We ran PBE on the (11-20) surface of EuGe2-type CaSi2 (P-3m1) (7.8 Å film) and found that its average nearest-neighbour interatomic distance is 2.649 Å, its geometric slab thickness excluding atomic radii is 6.357 Å and its smallest interatomic separation is 2.326 Å. When MnFeCo2B2 (Fmm2) is calculated with PBE (remark: doubtful: it includes the strain energy of another functional's geometry), the enthalpy of mixing ΔH<sub>mix</sub> from the Fmmm end members FeCoB and MnCoB is -4.744 meV atom⁻¹. When neutral antisite phosphorus on the lutetium sublattice in zircon-type LuPO₄ (36-atom simulation cell, with respect to the elemental phases) is calculated with PBEsol, the formation energy E<sub>f</sub> is 8.9 eV. When neutral Si<sub>i</sub> in β-Si<sub>3</sub>N<sub>4</sub> (supercell size: 28 atoms) is calculated with HSE06@PBE, the computed widest DOS gap near the Fermi level E<sub>F</sub> is 2.103 eV and the computed energy gap between occupied and unoccupied states is 1.871 eV. Experimentally, undoped Si3N4 (amorphous) has a band gap of 5.0 eV (298 K). We ran vdW-DF-cx on Si substituting for In in InN (F-43m) (1 in 16) and found that its computed energy gap between occupied and unoccupied states is 0.000 eV. When SiO<sub>2</sub> (Pna2<sub>1</sub>) is calculated with HSE06, the computed direct band gap is 7.397 eV. When SiO2 (P42/mnm) is measured, the optical gap is 8.75 eV (single crystal, 290 K, optical absorption threshold). When C<sub>B</sub> (site 3 of 3) in V<sub>2</sub>B<sub>3</sub> (Cmcm) (C doping level: 8.33%) is calculated with TPSS, the density of states within about 0.4 eV of the Fermi energy is 0.424 states/eV per atom. When the (110) surface of Li2ClF (P4/mmm) (7.1 Å film) is calculated with AM05 (remark: doubtful: the cells may differ in a second way, such as a distortion that only some of them made, so their differences needn't come from the stated change), the computed bandgap is 6.7 eV. We ran PBEsol on Hf<sub>Lu</sub> in LuN (I4/mmm) (doped with 12.5% hafnium and biaxially strained by -0.8% in the (001) plane) and found that its density of states within about 0.4 eV of the Fermi energy is 0.090 states/eV per atom. We ran PET-OMAD-S (machine-learned potential) on neutral Sb<sub>Y</sub> in half-Heusler YPtSb (24 atoms per supercell, pure elements as reference) and found that its formation energy E<sub>f</sub> is 3.6 eV. When the PbCd<sub>2</sub>S<sub>3</sub>(100) surface (Imm2) (film thickness 6.3 Å) is calculated with PET-MAD-S 1.6 (machine-learned potential), the E<sub>surf</sub> is 0.3 J/m2. We ran PBE on the cotunnite-type CaH<sub>2</sub>(010) surface (film thickness 7.1 Å) (remark: doubtful: it includes the strain energy of another functional's geometry) and found that its E<sub>surf</sub> is 0.6 J/m2. We ran PBEsol on LuSbO3 (R-3) and found that its average high-frequency dielectric constant is 5.264, its long-wavelength refractive index n<sub>∞</sub> averaged over polarisation directions is 2.294 and its Δn (n<sub>e</sub> − n<sub>o</sub>) is -0.103. We ran MS2 on Cd substituting for In in Sc3InN4 (Pmmm) (1 in 4) (remark: doubtful: it includes the strain energy of another functional's geometry) and found that its substitution energy E<sub>sub</sub> is 1.8 eV. We ran r2SCAN on a neutral Mo vacancy in TiTaMo2Si8 (C222) (24-atom cell, from the pure elements) and found that its formation energy E<sub>f</sub> is 3.1 eV. When neutral V<sub>K</sub> (4-fold site) in K<sub>3</sub>TaO<sub>8</sub> (I-42m) (supercell size: 24 atoms) is calculated with PBEsol, the computed widest DOS gap near the Fermi level E<sub>F</sub> is 3.271 eV and the computed energy gap between occupied and unoccupied states is 0.000 eV. When CsRbSnI<sub>6</sub> (F-43m) is calculated with PBEsol, the volume per atom is 42 Å3/atom. When the MgHgZnS<sub>3</sub>(11-20) surface (P3m1) (film thickness 6.0 Å) is calculated with HSE06@PBE, the computed bandgap is 3.0 eV. We ran PBE+D3 on the B2 RbBr(110) surface (film thickness 8.6 Å) and found that its E<sub>vac</sub> − E<sub>VBM</sub> is 5.2 eV. When MoSeTe (P6<sub>3</sub>mc) is calculated with PBE+D3(BJ) (remark: doubtful), the average high-frequency dielectric constant is 16.55 and the long-wavelength refractive index n<sub>∞</sub> averaged over polarisation directions is 4.069. When Hf<sub>4</sub>CN<sub>3</sub> (R-3m) is calculated with r2SCAN, the lattice constant a is 3.213 Å and the unit-cell parameter c is 31.48 Å. We ran PBEsol on Si substituting for As (next to 4 Ga) in InGaPAs (R3m) (1 in 8) and found that its computed energy gap between occupied and unoccupied states is 0.000 eV. When the ordered W<sub>0.25</sub>Mo<sub>0.75</sub>(0001) surface (R-3m) (film thickness 3.6 Å) is calculated with EAM (force field), the E<sub>surf</sub> is 2.9 J/m2. We ran PBE+D3(BJ) on an isolated sheet of GeS<sub>2</sub> (P4<sub>2</sub>/nmc) (2 ML) and found that its electron affinity (EA) is 4.4 eV.